First-principles data

barium zincate (BaZnO2) (space group P3_121) by DFT-HSE06 => calculated minimum direct band gap 3.96 eV
intermetallic Pt5Al3 (space group Pbam) by DFT-r2SCAN => enthalpy of formation -0.96 eV atom⁻¹ [measured: formation enthalpy = -704 kJ/mol (quoted from the de Boer and Pretorius compilations)]
LaGaGe2 (lanthanum gallium germanide) (space group P-3m1) by DFT-r2SCAN => enthalpy of formation -0.58 eV atom⁻¹
Cs2BiO2I (space group C2/m) by r2SCANh => magnetization M 0.00 μ_B/atom